Task: estimate the r2SCAN result for cubic La2MgGeO6 (space group Fm-3m).
Answer: volume 12 Å^3/atom

Task: estimate the r2SCAN result for rhombohedral Li6SrMg4Si2Te2Se2 (space group R-3m).
Answer: volume 22 Å^3/atom

Task: estimate the r2SCAN result for monoclinic Lu3Ni2 (space group C2/m).
Answer: volume 21 Å^3/atom

Q: What does r2SCAN give for hexagonal Na2LiSi3B3 (space group P6_3/mcm)?
A: The volume is 15 Å^3/atom.

Q: What does r2SCAN give for tetragonal MnCoSi4 (space group P4/mmm)?
A: The volume is 12 Å^3/atom.

Task: estimate the r2SCAN result for ScNiAs (space group P63/mmc).
Answer: volume 16 Å^3/atom

Q: What does HSE06 give for monoclinic AgIn(SO4)2 (space group C2/m)?
A: The volume is 14 Å^3/atom.

Q: What does r2SCAN+rVV10 give for MgAlBO4 (space group Pnma)?
A: The volume is 9 Å^3/atom.
As measured, it has a volume of 8.66 Å³/atom (diffraction).